First-principles data

crystal & symmetry & case & functional & remark & result & observed \\
\hline
In2Al2PSb3 & P-4m2 & As substituting for P, 1 in 4 & rSCAN & - & theoretical widest gap in the density of states around E$_{F}$ 0.750 eV; theoretical energy gap between occupied and unoccupied states 0.750 eV & - \\
Ga2Al3N5 & R3m & neutral N interstitial, 40-atom cell & hybrid DFT (HSE06) & - & theoretical widest gap in the density of states around E$_{F}$ 2.368 eV; theoretical energy gap between occupied and unoccupied states 2.368 eV; total spin moment m$_{s}$ of the cell 1 μ_B; maximum spin magnetic moment on a single atom 0.414 μ_B & Ga2Al3N5 (alloy, P63mc): band gap 5.0 eV (film, 10 K, band-edge photoluminescence peak) \\
Cu$_{2}$CdGeS$_{3}$Se & Cm, No. 8 & substitutional Na impurity at the Cd site, on 1 of 4 sublattice sites & DFT (PBEsol) & - & theoretical widest gap in the density of states around E$_{F}$ 0.380 eV; theoretical energy gap between occupied and unoccupied states 0.000 eV & - \\
magnesium sesquicarbide (Mg$_{2}$C$_{3}$) & C2/m, No. 12 & substitutional Ca impurity at the Mg site, on 1 of 24 sublattice sites & hybrid DFT (HSE06) & - & theoretical widest gap in the density of states around E$_{F}$ 2.208 eV; theoretical energy gap between occupied and unoccupied states 2.208 eV & - \\
RbMgBO3 & P213 & neutral Mg vacancy, 24-atom cell & hybrid DFT (HSE06) & - & theoretical widest gap in the density of states around E$_{F}$ 4.673 eV; theoretical energy gap between occupied and unoccupied states 0.128 eV; total spin moment m$_{s}$ of the cell 2 μ_B; maximum spin magnetic moment on a single atom 0.386 μ_B & - \\
Fe$_{3}$Al$_{2}$Si$_{3}$ & P$\bar{1}$, No. 2 & substitutional Sn impurity at the Si site (6-fold site), on 1 of 12 sublattice sites & hybrid DFT (HSE06) & - & theoretical widest gap in the density of states around E$_{F}$ 0.969 eV; theoretical energy gap between occupied and unoccupied states 0.969 eV & undoped Fe3Al2Si3 (P-1): band gap 0.18 eV (polycrystal, Arrhenius plot of resistivity) \\
CsNa$_{2}$TaS$_{4}$ & I$\bar{4}$2m, No. 121 & substitutional Cd impurity at the Na site, on 1 of 8 sublattice sites & hybrid DFT (HSE06) & - & theoretical widest gap in the density of states around E$_{F}$ 2.439 eV; theoretical energy gap between occupied and unoccupied states 0.461 eV; total spin moment m$_{s}$ of the cell 1 μ_B; maximum spin magnetic moment on a single atom 0.240 μ_B & - \\
Mo$_{3}$S$_{3}$Se$_{2}$Te & P1, No. 1 & neutral O at an interstitial site, 36-atom supercell & HSE06+D3(BJ) & - & theoretical widest gap in the density of states around E$_{F}$ 1.340 eV; theoretical energy gap between occupied and unoccupied states 1.340 eV & - \\
boron disulfide (BS$_{2}$) & P2$_{1}$/c, No. 14 & - & HISS+SOC & - & theoretical widest gap in the density of states around E$_{F}$ 3.697 eV; theoretical energy gap between occupied and unoccupied states 3.697 eV & - \\
InAl2N2P & Cm & As substituting for N (site 3 of 4), 1 in 12 & hybrid DFT (HSE06) & - & theoretical widest gap in the density of states around E$_{F}$ 1.114 eV; theoretical energy gap between occupied and unoccupied states 1.114 eV & - \\
2H delafossite copper aluminum oxide & - & substitutional Se impurity at the Al site, on 1 of 8 sublattice sites & hybrid DFT (HSE06) & - & theoretical widest gap in the density of states around E$_{F}$ 1.099 eV; theoretical energy gap between occupied and unoccupied states 1.099 eV; total spin moment m$_{s}$ of the cell 1 μ_B; maximum spin magnetic moment on a single atom 0.354 μ_B & - \\
K2NaFeO3 & Cmme & As substituting for O (next to 1 Fe), 1 in 12 & hybrid DFT (HSE06) & - & theoretical widest gap in the density of states around E$_{F}$ 1.229 eV; theoretical energy gap between occupied and unoccupied states 1.229 eV; total spin moment m$_{s}$ of the cell 1 μ_B; maximum spin magnetic moment on a single atom 3.867 μ_B & - \\
TiSnS4 & P2221 & - & rMS-RPBEl & doubtful: it relaxed to a cell whose proportions differ from the given one's by over 8% & theoretical widest gap in the density of states around E$_{F}$ 1.875 eV; theoretical energy gap between occupied and unoccupied states 1.875 eV & - \\
LiTlZnSe$_{2}$ & C2/m, No. 12 & neutral Tl on the Zn site, 30-atom supercell & DFT (PBEsol) & - & theoretical widest gap in the density of states around E$_{F}$ 0.634 eV; theoretical energy gap between occupied and unoccupied states 0.000 eV & - \\
InAl$_{3}$As$_{2}$Sb$_{2}$ & Cmm2, No. 35 & substitutional Si impurity at the As site, 12.5% Si doping & mBJ & - & theoretical widest gap in the density of states around E$_{F}$ 1.145 eV; theoretical energy gap between occupied and unoccupied states 0.000 eV & - \\
RbTlS & R3m, No. 160 & substitutional Ra impurity at the Rb site, on 1 of 12 sublattice sites & r2SCAN+D3(BJ) & - & theoretical widest gap in the density of states around E$_{F}$ 1.236 eV; theoretical energy gap between occupied and unoccupied states 0.410 eV & - \\